Simulation summary

TlIn<sub>3</sub>H<sub>4</sub>Te<sub>4</sub> [P1, #1]
functional: HSE06+D3(BJ)
remark: without LO-TO splitting
maximum zone-center phonon frequency (no LO-TO splitting): 4233 1/cm

NaGaAs [C2/m], -1% biaxial strain in the (001) plane
functional: HSE06 hybrid DFT
remark: without LO-TO splitting
maximum zone-center phonon frequency (no LO-TO splitting): 271 1/cm

TaGa<sub>2</sub>Al<sub>3</sub> [P-4m2, #115], constrained to the HfGa<sub>2</sub>Al<sub>3</sub> lattice
functional: SevenNet-0 (machine-learned potential)
remark: without LO-TO splitting
maximum zone-center phonon frequency (no LO-TO splitting): 275 1/cm

Al<sub>4</sub>SbP<sub>3</sub> [P2<sub>1</sub>, #4]
functional: GFN1-xTB (tight binding)
remark: without LO-TO splitting
maximum zone-center phonon frequency (no LO-TO splitting): 422 1/cm

Hf<sub>4</sub>Al<sub>2</sub>CF [P-3m1, #164]
functional: GGA-PBEsol
remark: without LO-TO splitting
maximum zone-center phonon frequency (no LO-TO splitting): 625 1/cm

NbTi<sub>3</sub>Ge<sub>2</sub> [I4mm, #107]
functional: r2SCAN meta-GGA
remark: without LO-TO splitting
maximum zone-center phonon frequency (no LO-TO splitting): 362 1/cm

V6MoW3 [Amm2]
functional: r2SCAN meta-GGA
remark: without LO-TO splitting
maximum zone-center phonon frequency (no LO-TO splitting): 301 1/cm

SnGe<sub>3</sub>O<sub>6</sub> [R3, #146], under 0.5 GPa
functional: r2SCAN+rVV10
remark: without LO-TO splitting
maximum zone-center phonon frequency (no LO-TO splitting): 675 1/cm

SiSe2 [I-42d]
functional: PET-OMAD-S (machine-learned potential)
remark: without LO-TO splitting
maximum zone-center phonon frequency (no LO-TO splitting): 441 1/cm
lab value: SiSe2 (bulk chain structure of edge-sharing tetrahedra, Ibam): highest zone-centre phonon = 515 cm⁻¹ (Raman)

Ga2AlAsSb2 [Imm2], on the lattice of Ga2AlPSb2
functional: HSE06 hybrid DFT
remark: without LO-TO splitting
maximum zone-center phonon frequency (no LO-TO splitting): 348 1/cm

ZnLaPt<sub>2</sub>Al<sub>2</sub> [P-3m1, #164]
functional: SevenNet-l3i5 (machine-learned potential)
remark: without LO-TO splitting
maximum zone-center phonon frequency (no LO-TO splitting): 275 1/cm

Ga2Al2N3P [P3m1]
functional: HSE12s
remark: without LO-TO splitting
maximum zone-center phonon frequency (no LO-TO splitting): 773 1/cm